Simulation summary

compound, symmetry, system, method, mean atomic volume [A^3/atom], expt.
VNi3Si8, "Cmmm, no. 65", -, PBEsol, 13.5, -
ZrSiO4 (zirconium(IV) silicate), "P-3m1, no. 164", -, PET-OMAD-S (machine-learned potential), 22.5, ZrSiO4 (I41/amd): volume = 10.99 Å³/atom (diffraction)
rock-salt ScN, Fm-3m, -, r2SCAN, 11.5, volume = 11.46 Å³/atom (diffraction)
Ti2TaNb3N6, "Cm, no. 8", +1.2% biaxial strain in the (100) plane, PBE, 10.6, -